DFT results

- MoS4Ti [#187], point defect Nb_Ti, 1-in-4 replacement: r²SCAN+D3(BJ) density of states within about 0.4 eV of the Fermi level 0.273 states/eV per atom
- AgPS3 (110) surface [#12], 11.3 Å thick film: PBE mean distance to the nearest neighbour 2.138 Å, distance between the film's outermost nuclei 9.420 Å, shortest distance between two atoms 1.990 Å
- Li2VO3 [Cc], (010) surface, 12.7 Å film: r2SCAN largest spin moment on one atom 1.179 μB
- ordered Cs0.25K0.75I0.25Br0.75 [#221], point defect v_K[0], 32-site supercell: PW91 net spin moment of the cell 0.992 μB, largest spin moment on one atom 0.083 μB
- CaPd2Ge2 [I4/mmm], Si substituting for Ge, under -1.5% of biaxial strain in the (001) plane (on the ordered crystal's own axes), 1 in 10: PBE lattice constant a 4.289 Å, lattice constant c 10.29 Å, mean distance from the doped site to its 5 nearest neighbours 2.436 Å, change in volume per atom -0.641 %
- diamond cubic Si [Fd-3m]: LDA volume 19.6 Å³ per atom [measured: volume = 20.02 Å³/atom (diffraction)]
- MoTaW (110) surface [#107], 11.2 Å thick film: PBEsol work function 4.71 eV
- trigonal selenium, point defect v_Se[0], 27 atoms per supercell, pure elements as reference: PBE+D3(BJ) (remark: doubtful) formation energy 1.31 eV
- S3SeSnTi [#156], point defect Sb_Sn, 1-in-4 replacement: r²SCAN+rVV10 computed gap between filled and empty levels 0.000 eV
- ordered InP0.5Sb0.5 (11-20) surface [#160], 8.8 Å thick film: PBEsol mean distance to the nearest neighbour 2.603 Å, distance between the film's outermost nuclei 7.689 Å, shortest distance between two atoms 2.525 Å
- Li2AgSn [F-43m]: PBEsol volume 17.2 Å³ per atom [measured: volume = 17.58 Å³/atom (diffraction)]
- AgAl3 (11-20) surface [#187], 4.3 Å thick film: r2SCAN work function 4.46 eV